{"formula": "monoclinic PtNiGeO₆", "sg": "Cm, monoclinic", "xc": "DFT-HSE06", "theoretical band gap [eV]": 2.2}
{"formula": "trigonal RuZr₂N₃", "sg": "P3̄m1, trigonal", "xc": "PET-OMat-S (machine-learned potential)", "lowest optical phonon at the zone centre (negative if imaginary) [cm⁻¹]": 109.6}
{"formula": "cubic RuScSr₂O₆", "sg": "Fm3̄m, cubic", "xc": "DFT-r2SCAN", "remark": "not the ground state", "formation energy [eV per atom]": -2.8}
{"formula": "orthorhombic VTa₅", "sg": "Cmmm, orthorhombic", "case": "+2.25% (010) biaxial strain", "xc": "DFT-HSE06", "theoretical band gap [eV]": 0.0}
{"formula": "orthorhombic Al₃Co", "sg": "Cmcm, orthorhombic", "xc": "EAM (force field)", "shear modulus (Hill average) [GPa]": 42.60, "Young's modulus (Hill average) [GPa]": 111.3, "Poisson's ratio (Hill average)": 0.306, "longitudinal speed of sound in a polycrystal [km/s]": 6.314, "transverse speed of sound in a polycrystal [km/s]": 3.337, "elastic Debye temperature [K]": 448.6}
{"formula": "trigonal ordered Hf₀.₂₅Zr₀.₂₅Ti₀.₅S₂", "sg": "P3m1, trigonal", "case": "-2% strain applied along the [112̄0] axis", "xc": "r2SCAN+D3(BJ)", "theoretical smallest direct gap [eV]": 0.609}
{"formula": "L12 Pt3Ag", "sg": "Pm-3m", "xc": "DFT-r2SCAN", "lowest optical phonon at the zone centre (negative if imaginary) [cm⁻¹]": 119.7}
{"formula": "orthorhombic ordered Cd₀.₅Hg₀.₂₅Zn₀.₂₅Te₀.₇₅S₀.₂₅", "sg": "Pmm2, orthorhombic", "xc": "DFT-PBEsol", "volume [Å³ per atom]": 30}
{"formula": "orthorhombic PtTa₅", "sg": "Cmmm, orthorhombic", "xc": "DFT-PBEsol", "elastic Debye temperature [K]": 273.0}
{"formula": "SnPtS2Se2", "sg": "C2/m", "case": "+1.6% uniaxial strain along [001], other dimensions held", "xc": "HSE06+D3(BJ)", "theoretical band gap [eV]": 0.9}
{"formula": "Rb2CrBr4", "sg": "I4/mmm", "xc": "DFT-r2SCAN", "volume [Å³ per atom]": 34}
{"formula": "orthorhombic Ag₃Sb", "sg": "Pmmn, orthorhombic", "case": "+2.25% (010) biaxial strain, out-of-plane dimension fixed", "xc": "PET-OMat-S (machine-learned potential)", "lowest optical phonon at the zone centre (negative if imaginary) [cm⁻¹]": 31.55}
{"formula": "monoclinic NaCP", "sg": "Cc, monoclinic", "xc": "PET-OMat-S (machine-learned potential)", "shear modulus (Hill average) [GPa]": 3.94, "Young's modulus (Hill average) [GPa]": 10.19, "highest zone-centre vibration of the computed cell [cm⁻¹]": 1203, "Poisson's ratio (Hill average)": 0.293, "longitudinal speed of sound in a polycrystal [km/s]": 2.943, "transverse speed of sound in a polycrystal [km/s]": 1.593}
{"formula": "monoclinic KSeBiS", "sg": "Cm, monoclinic", "xc": "DFT (LDA)", "electron effective mass [electron masses]": 0.22}
{"formula": "rhombohedral MoTiS₄", "sg": "R3m, rhombohedral", "case": "-2.4% strain applied along the [11̄00] axis", "xc": "DFT (LDA)", "density of states within about 0.2 eV of the Fermi level [states/eV per atom]": 0.267, "energy relative to the unstrained cell [meV/atom]": 5.605, "uniaxial stress, positive in tension [GPa]": -4.554}
{"formula": "orthorhombic AlTa₅", "sg": "Cmmm, orthorhombic", "xc": "DFT-r2SCAN", "remark": "without LO-TO splitting", "highest zone-center phonon [cm⁻¹]": 302}
{"formula": "orthorhombic Ga₂S₃", "sg": "Fddd, orthorhombic", "xc": "DFT-PBEsol", "volume [Å³ per atom]": 19, "experiment": "Ga2S3 (Cc): volume = 21.34 Å³/atom (294 K, diffraction)"}
{"formula": "monoclinic BiTi₂SbAs₂", "sg": "Cm, monoclinic", "xc": "PET-MAD-S 1.6 (machine-learned potential)", "highest zone-centre vibration of the computed cell [cm⁻¹]": 279.6, "energy of mixing from Ti2BiSb3 and Ti2BiAs3 in the Fmm2 structure [meV/atom]": 16.93}
{"formula": "monoclinic ordered WSe₀.₂₅S₀.₇₅Te", "sg": "Cm, monoclinic", "xc": "r2SCAN+D3(BJ)", "formation energy [eV per atom]": -0.5}
{"formula": "ZnPbP2", "sg": "P-4m2", "xc": "PET-MAD-S 1.6 (machine-learned potential)", "shear modulus (Hill average) [GPa]": 32.01, "Young's modulus (Hill average) [GPa]": 82.36, "elastic constant C11 [GPa]": 115.2, "elastic constant C12 [GPa]": 29.48, "elastic constant C13 [GPa]": 49.92, "elastic constant C33 [GPa]": 89.65}
{"formula": "cubic ordered Cd₀.₇₅Hg₀.₂₅Se", "sg": "P4̄3m, cubic", "xc": "DFT-r2SCAN", "density [g/cm³]": 6.089, "mean distance to the nearest neighbour [Å]": 2.661, "lattice constant a [Å]": 6.152, "mean distance from Cd to its 4 nearest neighbours [Å]": 2.658, "mean distance from Hg to its 4 nearest neighbours [Å]": 2.682}
{"formula": "rhombohedral CaB₂HfO₆", "sg": "R3̄c, rhombohedral", "xc": "DFT-PBEsol", "lowest optical phonon at the zone centre (negative if imaginary) [cm⁻¹]": 48.08, "mean electronic relative permittivity": 3.426, "long-wavelength refractive index (mean over directions)": 1.851, "birefringence (extraordinary less ordinary index)": -0.137}
{"formula": "hexagonal TaLiO₂", "sg": "P6₃/mmc, hexagonal", "xc": "sX-LDA", "theoretical band gap [eV]": 2.3}
{"formula": "hexagonal WTiCAs", "sg": "P6₃mc, hexagonal", "xc": "DFT-HSE06", "remark": "without LO-TO splitting", "highest zone-center phonon [cm⁻¹]": 661}